Simulation summary

Compound & Space group & Method & Result & experimental value \\
\hline
Rb$_3$LiTi$_7$O$_{16}$ & P1, No. 1 & DFT (r2SCAN) & theoretical least direct gap 3.39 eV & - \\
Cu$_3$TaTeSe$_3$ & R3m, No. 160 & hybrid DFT (HSE06) & theoretical least direct gap 2.78 eV; theoretical band gap with spin-orbit coupling 2.07 eV; theoretical least direct gap with spin-orbit coupling 2.76 eV & - \\
CaEu2I6 & P-31m & hybrid DFT (HSE06) & theoretical least direct gap 3.35 eV; theoretical band gap with spin-orbit coupling 2.99 eV & - \\
beta-TeO2 & Pbca & hybrid DFT (HSE06) & theoretical least direct gap 3.29 eV; theoretical band gap with spin-orbit coupling 3.21 eV; theoretical least direct gap with spin-orbit coupling 3.21 eV & optical gap = 3.7 eV (optical absorption) \\
Cs$_2$IrO$_2$Cl$_4$ & I4/mmm, No. 139 & hybrid DFT (HSE06) & theoretical least direct gap 1.69 eV & - \\
Mg$_2$AsN$_3$ & Cmc2$_1$, No. 36 & GW (G0W0 from r2SCAN) & theoretical least direct gap 4.76 eV; quasiparticle weight at valence top 0.78; quasiparticle weight at conduction bottom 0.82; theoretical band gap with spin-orbit coupling 4.66 eV; theoretical least direct gap with spin-orbit coupling 4.76 eV & - \\
BiCuO$_2$ & R$\bar{3}$m, No. 166 & hybrid DFT (HSE06) & theoretical least direct gap 2.94 eV; theoretical band gap with spin-orbit coupling 1.25 eV; theoretical least direct gap with spin-orbit coupling 2.50 eV & - \\
Tl$_2$BeI$_4$ & P2$_1$, No. 4 & r2SCAN+rVV10 & theoretical least direct gap 3.35 eV; theoretical band gap with spin-orbit coupling 2.65 eV & - \\